Simulation summary

Cd2InMo3Se8 in R-3m | DFT-HSE06 | calculated least direct gap 1.58 eV
YbSe2 in I4/mcm | DFT-HSE06 | calculated least direct gap 1.26 eV | calculated band gap with spin-orbit coupling 0.38 eV
magnesium indium sulfide in P4122 | r²SCAN+rVV10 | calculated least direct gap 1.75 eV
Lu2WO6 in P42/mnm | DFT-HSE06 | calculated least direct gap 4.20 eV | density 8.95 g/cm³ | energy above competing phases 61 meV/atom
chromium tantalate in I41md | DFT-HSE06 | calculated least direct gap 4.03 eV | calculated band gap with spin-orbit coupling 3.99 eV; vs experimental value: CrTaO4 (alloy, P42/mnm): band gap = 2.82 eV (UV-vis diffuse reflectance)
LuScN2 in R-3m | DFT-HSE06 | calculated least direct gap 1.75 eV | density 8.32 g/cm³ | energy above competing phases 29 meV/atom
ilmenite-type MgSnO3 in R-3 | DFT-HSE06 | calculated least direct gap 4.82 eV | calculated band gap with spin-orbit coupling 4.59 eV | density 5.64 g/cm³ | energy above competing phases 15 meV/atom; vs experimental value: MgSnO3 (phase not stated): optical gap = 3.38 eV (film, direct allowed, spray-deposited from 1:1 Mg:Sn solution, annealed at 500 C, Tauc plot)
La3SbO7 in Cmcm | DFT-HSE06 | calculated least direct gap 4.97 eV